Formula, Symmetry, Case, Theory, Remark, Result, experiment
NiRh3Al6, Amm2, -, TPSS, -, electronic DOS in a window of about ±0.4 eV centered on the Fermi energy 0.420 states/eV per atom, -
Al1 Ca1 Ga1 La1 Si2, C2/m, -, AM05, -, electronic DOS in a window of about ±0.4 eV centered on the Fermi energy 0.434 states/eV per atom, -
Ba1 Rh1 Si3, Fmm2, -, HSE06, -, electronic DOS in a window of about ±0.4 eV centered on the Fermi energy 0.344 states/eV per atom, -
Ti4Ta4SiGe3, Amm2, -2.4% biaxial strain in the (100) plane, HSE06, -, electronic DOS in a window of about ±0.4 eV centered on the Fermi energy 0.415 states/eV per atom; strain energy Es 25.70 meV/atom; mean in-plane stress σ∥ (positive = tensile) -10.74 GPa, -
Mn3 Ni6 Pd1 Pt2, C2/m, -, AM05, -, electronic DOS in a window of about ±0.4 eV centered on the Fermi energy 1.148 states/eV per atom; spin polarization around the Fermi energy 7.74 %; largest on-site spin moment 3.382 μB, -
CrWSb4, I422, -, LDA, -, electronic DOS in a window of about ±0.4 eV centered on the Fermi energy 0.777 states/eV per atom; spin polarization around the Fermi energy 8.20 %; largest on-site spin moment 2.233 μB, -
Au1 Pd3, R-3m, -, r2SCAN, -, electronic DOS in a window of about ±0.4 eV centered on the Fermi energy 1.308 states/eV per atom; maximum phonon frequency at Γ (simulation cell) 198.9 cm-1, -
Ga1 Ir1 Mg1 Ni1, I-4m2, -, HSE06, -, electronic DOS in a window of about ±0.4 eV centered on the Fermi energy 0.248 states/eV per atom, -
rhombohedral perovskite LaCuO3, -, -, PBEsol, -, electronic DOS in a window of about ±0.4 eV centered on the Fermi energy 0.263 states/eV per atom, -
Cd2TeO, P-4m2, -, vdW-DF-cx, -, electronic DOS in a window of about ±0.4 eV centered on the Fermi energy 0.250 states/eV per atom, -
Fe3GaZn2, P6/mmm, -, r2SCAN, not the ground state, electronic DOS in a window of about ±0.4 eV centered on the Fermi energy 0.806 states/eV per atom; maximum phonon frequency at Γ (simulation cell) 320.0 cm-1; largest on-site spin moment 2.555 μB, -
CaZn2GaAl, F222, -, r2SCAN+D3(BJ), -, electronic DOS in a window of about ±0.4 eV centered on the Fermi energy 0.314 states/eV per atom, -
As3 Hf1 Hg1 La1, P21/m, -, optB86b-vdW, -, electronic DOS in a window of about ±0.4 eV centered on the Fermi energy 0.267 states/eV per atom, -
Ga4 Mn1, Im-3m, at 8 GPa, LDA+SOC, -, electronic DOS in a window of about ±0.4 eV centered on the Fermi energy 0.508 states/eV per atom; largest on-site spin moment 0.684 μB; largest absolute orbital contribution to an atom's magnetic moment 0.003 μB, "Ga4 Mn1 (Im-3m): ordered moment = 0.8 μB (for Mn, at 1.5 K, by neutron powder diffraction, on a polycrystal)"
Rh1 Sn2, Fm-3m, -, PBEsol, doubtful, electronic DOS in a window of about ±0.4 eV centered on the Fermi energy 0.426 states/eV per atom, -
C1 Ge13, I-4m2, "+2% biaxial strain in the (001) plane, other dimensions held", AM05, -, electronic DOS in a window of about ±0.4 eV centered on the Fermi energy 0.096 states/eV per atom, -